ordered Sc₀.₆Ga₀.₄N in R-3m, with the lattice vectors of Sc₃In₂N₅; DFT (PBE); computed band gap 1.02 eV
cubic perovskite CsSrF₃; DFT-LDA; density 4.574 g/cm³; mean distance to the nearest neighbour 2.519 Å; lattice constant a 4.653 Å; mean distance from the Sr site to its 6 nearest neighbours 2.327 Å [measured: a = 4.75 Å]
ordered InTe₀.₂₅S₀.₂₅Se₀.₅, nanosheet; PBE+D3(BJ) (remark: doubtful); electron affinity 4.24 eV
In2Mn2O7 in Fd-3m, spins alternating (001) planes; DFT (PBEsol); largest spin moment on one atom 2.681 μB; energy relative to the ferromagnetic start 21.05 meV per Mn atom
RhIrAl₂ in P4/mmm; r2SCAN meta-GGA; energy of formation -1.12 eV per atom
ordered Zr₀.₅Ti₀.₅N in P4/mmm; optB88-vdW; density of states within about 0.2 eV of the Fermi level 0.438 states/eV per atom; mean Fermi velocity 6.944 10⁵ m/s; shear modulus (Hill average) 162.6 GPa; Young's modulus (Hill average) 402.7 GPa; elastic constant C11 463.0 GPa; elastic constant C12 189.1 GPa
Ga₂Al₂SnO₈ in C2/m, +1% isotropic strain within the (001) plane; DFT (PBEsol); lattice constant a 11.99 Å; lattice constant b 3.070 Å; lattice constant c 9.478 Å; density 5.032 g/cm³; mean distance to the nearest neighbour 1.877 Å; shortest distance from Al to its first shell of neighbours 1.879 Å
ZrPt2Se6 in P-3m1; r2SCAN+rVV10; density of states within about 0.2 eV of the Fermi level 0.123 states/eV per atom